rhombohedral Si₂CGe (R3m)
functional: PW91
DOS(E_F): 0.214 states/eV per atom
mean Fermi velocity ⟨v_F⟩: 6.794 10⁵ m/s

tetragonal Fe₂Pt₃Ni₃ (P4mm)
functional: PBEsol
enthalpy of formation: -0.12 eV/atom

rhombohedral ordered Hf₀.₅Ti₀.₅N (R3m)
functional: PBEsol
basal-plane ρλ: 12.98 10⁻¹⁶ Ω m²
product of resistivity and electron mean free path along the c direction: 12.57 10⁻¹⁶ Ω m²

NiO (P42/mnm)
functional: MACE-MPA-0 (machine-learned potential)
mean atomic volume: 12.8 Å^3/atom
experimental value: NiO (Fm-3m): volume 9.12 Å³/atom (diffraction)

tetragonal Zr₂FeB₂ (P4/mbm), applied [001]–[100] shear of +3.6%
functional: MACE-MPA-0 (machine-learned potential)
strain energy: 5.764 meV per atom
tangential stress: 4.095 GPa

alpha-TiNBr (Pmmn), -4.5% uniaxial strain along [001], other dimensions held
functional: vdW-DF-C09
lowest optical phonon frequency at Γ (imaginary shown as negative): 81.88 cm^-1

NbCrGe (P-62m), +4.5% uniaxial strain along [0001], other dimensions held
functional: PBEsol
electronic density of states near the Fermi level (within about 0.2 eV): 0.645 states/eV per atom
strain energy: 22.80 meV per atom
tension-positive uniaxial stress: 11.20 GPa

Cd2SeTe (P-4m2), +2% biaxial strain in the (001) plane
functional: PBEsol
strain perpendicular to the (001) plane: -2.910 %

monoclinic MgNiSe₂ (Cm)
functional: PBE
magnetization M: 0.12 μ_B/atom

trigonal NbSi₅C₆ (P3m1)
functional: MACE-MPA-0 (machine-learned potential)
remark: doubtful: the cell is unstable against strain in DFT
bulk modulus: 201 GPa

ordered Zr₀.₅Ti₀.₅Se₂, 2D slab, biaxial strain ε_∥ = +0.5%
functional: PBEsol
electron work function: 5.36 eV

beta-tridymite silica
functional: r2SCAN
lattice parameter a: 5.236 Å
unit-cell parameter c: 8.541 Å
crystal density: 1.968 g/cm^3
average nearest-neighbor distance: 1.603 Å
shortest O–neighbor distance in the first coordination shell: 1.602 Å
distance from O to its farthest first-shell neighbor: 1.603 Å
experimental value: a = 5.03, c = 8.22 Å (high-tridymite, hexagonal), density 2.2 g/cm³ (high tridymite, given as specific gravity)

orthorhombic In₂GaAlSbAs₃ (Pmm2), uniaxial [010] strain of -2%
functional: PET-OMAD-S (machine-learned potential)
strain energy: 2.420 meV per atom
tension-positive uniaxial stress: -1.450 GPa

monoclinic LaSc₄InN₆ (C2/m)
functional: r2SCAN
enthalpy of formation: -1.62 eV/atom

orthorhombic GdIr₂Cd₂Al₈ (Cmcm)
functional: PBE+U
lattice parameter a: 9.384 Å
b: 10.37 Å
unit-cell parameter c: 9.196 Å

In5Cl9 (R-3c), at 3 GPa
functional: revTPSS
remark: doubtful
directionally averaged hole effective mass (harmonic mean): 2.897 m0

GaAl3As3Sb (Cm), +3% shear strain between [001] and [010]
functional: PET-OMAD-S (machine-learned potential)
strain energy: 2.459 meV per atom
tangential stress: 1.100 GPa

GaAl2N3 (Pmmn)
functional: PBEsol
computed band-gap energy: 2.62 eV
experimental value: GaAl2N3 (alloy, P63mc): band gap 4.87 eV (film, optical transmittance and reflectance)

trigonal W₄S₃Se₄Te (P3m1)
functional: optB88-vdW
enthalpy of formation: -0.62 eV/atom

rhombohedral YCo₃ (R3̄m), biaxially strained by -2.4% in the (0001) plane, cell otherwise fixed
functional: PBEsol
electronic density of states near the Fermi level (within about 0.4 eV): 1.345 states/eV per atom
spin polarisation near the Fermi level: -46.18 %
maximum local spin moment: 1.291 μB
mean in-plane stress σ_∥ (positive = tensile): -8.620 GPa
experimental value: unstrained YCo3 (R-3m): ordered moment 0.4 μB (single crystal, for Co, polarised neutron diffraction)

rhombohedral InBi₃Te₃ (R3m), +1% biaxial strain parallel to (0001)
functional: PBE+D3(BJ)
remark: doubtful: the average over energy may be far from the value at the Fermi level itself, and can even change the other way
electronic density of states near the Fermi level (within about 0.2 eV): 0.529 states/eV per atom

cubic GaCoO₃ (Pm3̄m)
functional: SevenNet-l3i5 (machine-learned potential)
arithmetic mean of the Voigt and Reuss shear moduli: 32.46 GPa
isotropic Young's modulus in the Voigt–Reuss–Hill (VRH) scheme: 92.36 GPa
stiffness matrix element C11: 228.8 GPa
stiffness matrix element C12: 183.3 GPa
stiffness matrix element C44: 41.21 GPa
ν (Hill average): 0.422

theta-Ni2Si (P63/mmc), at 10 GPa
functional: LAK
electronic density of states near the Fermi level (within about 0.2 eV): 0.527 states/eV per atom

LuScO3 (P3m1)
functional: PBEsol
remark: without LO-TO splitting
ω_max(Γ): 545 cm^-1

orthorhombic lanthanum monogermanide (Cmcm)
functional: PBEsol
crystal density: 6.186 g/cm^3
average nearest-neighbor distance: 3.096 Å
lattice parameter a: 3.579 Å
b: 7.958 Å
unit-cell parameter c: 7.976 Å
average distance from the La site to its 6 nearest neighbors: 3.116 Å

tetragonal aluminum antimonide (P4/mmm)
functional: PBE
mean atomic volume: 22.6 Å^3/atom
experimental value: AlSb (F-43m): volume 28.86 Å³/atom (diffraction)

ZrO2 (P42/nmc)
functional: r2SCAN
stiffness matrix element C33: 301.0 GPa
stiffness matrix element C44: 27.47 GPa
ν (Hill average): 0.334
experimental value: Poisson's ratio 0.31 (298 K, partially stabilised with 3 mol% Y2O3)

orthorhombic ZnB₄Sn (Pmmm), under 8 GPa
functional: PBEsol
lattice parameter a: 3.056 Å
b: 3.653 Å
unit-cell parameter c: 5.305 Å
crystal density: 6.373 g/cm^3
average nearest-neighbor distance: 2.004 Å
shortest Sn–neighbor distance in the first coordination shell: 2.552 Å

zinc blende ZnS
functional: GW (G₀W₀@LDA)
computed band-gap energy: 3.47 eV
experimental value: band gap 3.85 eV (zincblende, 19 K, measured value quoted from literature)

ZrSe2 (P21/c)
functional: PBEsol
mean first-shell distance ⟨R⟩ for the Se site: 2.725 Å

PbTiO3 (R3m)
functional: r2SCAN
enthalpy of formation: -2.58 eV/atom
experimental value: PbTiO3 (distorted CaTiO3 type, P4mm): formation enthalpy -286.5 kcal/mol (298 K)

tetragonal ordered Hf₀.₅Ti₀.₅O₂ (I4̄m2), -2.4% biaxial strain parallel to (001)
functional: PBEsol
static dielectric constant κ: 55.5
experimental value: unstrained Hf0.5Ti0.5O2 (alloy, Pbcn): static permittivity 33 (293 K, dielectric measurement at 1 kHz)